DFT results

At the PET-OMat-S (machine-learned potential) level, monoclinic ordered Ge0.25Si0.75 (space group C2/m) (external pressure of 4 GPa) (remark: without LO-TO splitting) shows a top optical phonon of 519 cm-1. In experiments on Ge0.25Si0.75 (diamond-type random alloy, Fd-3m), the highest zone-centre phonon is 502 cm⁻¹ (film, 300 K, Raman scattering). According to PBE+D3(BJ), monoclinic AlNbN2Br2 (space group Pm) ((100) in-plane biaxial strain of +1%) has an energy relative to the unstrained cell of 3.194 meV/atom and a mean in-plane stress, positive in tension of 3.012 GPa. According to PBE, monoclinic TaNbVN3 (space group Pm) ((100) in-plane biaxial strain of -2.4%) has a density of states within about 0.4 eV of the Fermi level of 0.152 states/eV per atom, an energy relative to the unstrained cell of 28.39 meV/atom and a mean in-plane stress, positive in tension of -19.09 GPa. According to PBE+D3, rhombohedral SrSnO3 (space group R-3) (ε_[0001] = -2%, uniaxial) has an energy relative to the unstrained cell of 2.277 meV/atom and a uniaxial stress, positive in tension of -2.336 GPa. At the PBE level, rhombohedral NaHTa2O6 (space group R3) (remark: doubtful) shows a hole mass (harmonic mean over directions) of 2.815 m_e. According to optB88-vdW, rhombohedral Mo6NiSe8 (space group R-3) (remark: doubtful: it includes the strain energy of another functional's geometry) has an energy of formation of -0.4 eV/atom. At the MACE-MPA-0 (machine-learned potential) level, monoclinic InB5As6 (space group Cm) shows a volume of 16 Å³/atom. According to PBE, orthorhombic Na3CuO2 (space group Ibam) ((001) in-plane biaxial strain of -2.4%) has a calculated smallest direct gap of 1.524 eV. At the PBE level, tetragonal Sr2NbSnO6 (space group P4/m) (remark: doubtful) shows a density of states within about 0.2 eV of the Fermi level of 0.104 states/eV per atom. According to PBE, tetragonal KNbO2S (space group P4mm) has a static permittivity of 219. According to LDA, PtPdNi2Si4 (space group Pm) (+1% biaxial strain in the (010) plane) has a longest distance from Pd to its first shell of neighbours of 2.847 Å and a strain normal to the (010) plane of -1.283 %. At the r2SCAN level, TiNb3CN3 (space group P4/mmm) (+2% biaxial strain in the (001) plane, other dimensions held) shows a mean distance to the nearest neighbour of 2.197 Å, a shortest distance from Nb to its first shell of neighbours of 2.197 Å and a longest distance from Nb to its first shell of neighbours of 2.240 Å.